Task: estimate the r²SCAN+U result for cubic FeCu₅O₈ (F4̄3m).
Answer: volume 10.0 Å³/atom

Q: What does r²SCAN+rVV10 give for triclinic C₁₆H₁₄N₂O₂ (P1̄)?
A: The volume is 8.9 Å³/atom.

Task: estimate the DFT-r2SCAN result for orthorhombic AlGaPtRu (Pmmm).
Answer: volume 13.8 Å³/atom

Q: What does r²SCAN+rVV10 give for monoclinic silver antimony sulfide (P2₁/m)?
A: The volume is 22.5 Å³/atom.
In experiments on AgSbS2 (C2/c), the volume is 23.17 Å³/atom (diffraction).

Q: What does r²SCAN+U give for BaNbV2O8 (P-3m1)?
A: The volume is 16.2 Å³/atom.

Q: What does DFT-r2SCAN give for CsAlH4 (Pnma)?
A: The volume is 19.7 Å³/atom.

Task: estimate the r²SCAN+U result for Ba2CuHgO4 (P4/mmm).
Answer: volume 18.3 Å³/atom

Q: What does DFT-r2SCAN give for orthorhombic perovskite RuPrO₃?
A: The volume is 12.4 Å³/atom.